Calculated properties

ilmenite cadmium metastannate (R-3) by CAM-B3LYP -> cell volume per atom 13.1 Å^3/atom
HfGaAl (P4/nmm) by r2SCAN -> cell volume per atom 17.3 Å^3/atom
W3Au (Pm-3n) by PBEsol -> cell volume per atom 15.8 Å^3/atom
Ga3FeN4 (P-43m) by r2SCAN (remark: not the ground state) -> cell volume per atom 11.5 Å^3/atom
GaAlP2 (R-3m) by r2SCAN+D4 -> cell volume per atom 20.5 Å^3/atom
Sc6Pt4AlGa (C2/m) by MACE-MPA-0 (machine-learned potential) -> cell volume per atom 19.1 Å^3/atom
hcp copper by EAM (force field) -> cell volume per atom 11.8 Å^3/atom; vs experiment: Cu (Fm-3m): volume = 11.81 Å³/atom (diffraction)
Sc3Hf2N4 (C2/m) by r2SCAN -> cell volume per atom 12.9 Å^3/atom
Ba4SbBr5 (C2/m) by PBEsol -> cell volume per atom 38.9 Å^3/atom
HfCu2 (P6/mmm) by PBEsol -> cell volume per atom 14.5 Å^3/atom
Cu4Sn3Pb5 (P-43m) by SOGGA -> cell volume per atom 23.2 Å^3/atom
Mg4Cu2Zn (R-3m) by PET-OMAD-S (machine-learned potential) -> cell volume per atom 17.3 Å^3/atom